{"formula": "tetragonal Au₂Sr₄BaO₈", "sg": "No. 139", "xc": "DFT-r2SCAN", "average volume per atom [Å³ per atom]": 15.6}
{"formula": "orthorhombic ScTeSe", "sg": "No. 63", "xc": "r2SCAN+rVV10", "crystal density [g/cc]": 5.24, "formation energy ΔEcp relative to the most competing phases [meV per atom]": 67, "cohesive energy per atom [eV per atom]": 4.55, "electronic DOS g(EF) [per eV per atom]": 0.20}
{"formula": "rhombohedral BiLiS₂", "sg": "No. 166", "xc": "DD-RSH-CAM with spin-orbit coupling", "calculated smallest vertical gap relative to the band gap Eg, both from DD-RSH-CAM [eV]": 0.00}
{"formula": "trigonal CrSrTeO₆", "sg": "No. 149", "xc": "DFT-r2SCAN", "average volume per atom [Å³ per atom]": 13.6}
{"formula": "orthorhombic AgTbBaTe₃", "sg": "No. 63", "xc": "DFT-HSE06", "remark": "4f levels left out", "calculated VBM–CBM gap [eV]": 1.37}
{"formula": "BaZnF4", "sg": "Cmc21", "xc": "DFT-HSE06", "average volume per atom [Å³ per atom]": 15.2, "experiment": "volume 14.79 Å³/atom (10 K, diffraction)"}
{"formula": "Ag2In2TeSe3", "sg": "C2", "xc": "r2SCAN+rVV10", "crystal density [g/cc]": 5.79, "formation energy ΔEcp relative to the most competing phases [meV per atom]": 6, "cohesive energy per atom [eV per atom]": 3.21}
{"formula": "monoclinic ZnCu₂SiSe₃S", "sg": "No. 8", "xc": "r2SCAN+rVV10", "crystal density [g/cc]": 5.08, "formation energy ΔEcp relative to the most competing phases [meV per atom]": 9, "cohesive energy per atom [eV per atom]": 3.76}
{"formula": "Fe5Al3B2", "sg": "P4/mbm", "xc": "DFT-r2SCAN", "minimum anti-site pair energy [eV]": 0.98}
{"formula": "monoclinic P₂Se₃", "sg": "No. 14", "xc": "r2SCAN+rVV10", "average volume per atom [Å³ per atom]": 25.3}
{"formula": "TaSn2", "sg": "P6222", "xc": "DFT-r2SCAN", "shear modulus μ [GPa]": 75, "tensile modulus [GPa]": 188}
{"formula": "orthorhombic GaPt₅Sc₆", "sg": "No. 65", "xc": "DFT-r2SCAN", "average volume per atom [Å³ per atom]": 17.9}